Crystal, Symmetry, System, Functional, Remark, Volume [Å³ per atom], lab value
antimony oxybromide, "P4/nmm, #129", -, rev-vdW-DF2, -, 20, -
HfZrPd2Cu2Al2, "P-4m2, #115", -, DFT (PBEsol), -, 15, -
In4PAsSb2, "R3m, #160", -, hybrid DFT (HSE06), -, 31, -
InBNP, "P3m1, #156", at 7.5 GPa, MS1, -, 13, -
Zr6WPt, "I4/mmm, #139", -1.6% uniaxial strain along [110], DFT (PBEsol), -, 20, -
half-Heusler HfRhBi, -, -, SevenNet-l3i5+D3(BJ) (machine-learned potential), -, 21, -
MgScIrPt, "F-43m, #216", -, DFT (LDA), -, 15, -
MgFe2SiP, "I4mm, #107", -, DFT (r2SCAN), -, 13, -
ordered Mg0.5Zn0.5O, "Cmmm, #65", -0.75% biaxial strain in the (001) plane, rigid-ion Morse (force field), -, 12, -
ordered AlP0.5As0.5, "R-3m, #166", -, PET-OMat-S (machine-learned potential), -, 17, -
NaBrF2, "P63/mmc, #194", at 8 GPa, PET-OMAD-S (machine-learned potential), -, 15, -
wurtzite aluminum antimonide, "P63mc, #186", -2.25% biaxial strain in the (0001) plane, PET-MAD-S 1.6 (machine-learned potential), -, 29, unstrained AlSb (F-43m): volume 28.86 Å³/atom (diffraction)
Ti2Mo2Ru, I4/mmm, -, mBEEF, -, 15, -
Ti2Co, "I4/mcm, #140", -, hybrid DFT (HSE06), -, 15, Ti2Co (Fd-3m): volume 12.70 Å³/atom (diffraction)
ZrGaAl2, "I4/mmm, #139", at 5 GPa, DFT (r2SCAN), -, 17, -
V2Cr2Mo, "Amm2, #38", -, DFT (r2SCAN), -, 13, -
vanadium trialuminide, "Pm-3m, #221", at 12 GPa, DFT (r2SCAN), -, 13, -
Li2Cd2PAs, R3m, -, DFT (r2SCAN), -, 20, -
SnH4, C2/c, -, PET-OMat-S+D3(BJ) (machine-learned potential), -, 14, -
chalcopyrite CuBSe2, -, -, DFT (LDA), -, 16, -
CaB2SiO6, R-3, +2% biaxial strain in the (11-20) plane, DFT (r2SCAN), -, 10, -
CsAlS2, "C2/c, #15", +1.6% uniaxial strain along [010], MACE-MPA-0 (machine-learned potential), -, 33, -
Cs2PdH2, "I4/mmm, #139", -, DFT (r2SCAN), -, 27, -
Cd3Zn3S2Se4, "P3m1, #156", -, Stillinger-Weber (force field), -, 24, -
BaTaO3, Pm-3m, -, DFT (PBEsol), -, 13, -
L12 PtNi3, -, +2% biaxial strain in the (110) plane, MEAM (force field), -, 12, -
B3As2Sb, "P3m1, #156", -, DFT (r2SCAN), -, 15, -
stannite CZTSe, -, -2% biaxial strain in the (110) plane, DFT (PBEsol), -, 22, unstrained Cu2ZnSnSe4 (I-42m): volume 22.93 Å³/atom (diffraction)
tellurium, "P3121, #152", -0.5% uniaxial strain along [0001], DFT (PBEsol), doubtful: it relaxed to a cell whose proportions differ from the given one's by over 8%, 32, unstrained Te (P3221): volume 33.77 Å³/atom (diffraction)
Mo4GaC2As, P-6m2, -, PET-OMAD-S (machine-learned potential), -, 13, -
PbCdSn2Se4, "C2/m, #12", +1.5% biaxial strain in the (010) plane, DFT (r2SCAN), -, 27, -
SrNi2Si, "Pmmn, #59", -, hybrid DFT (HSE06), -, 18, -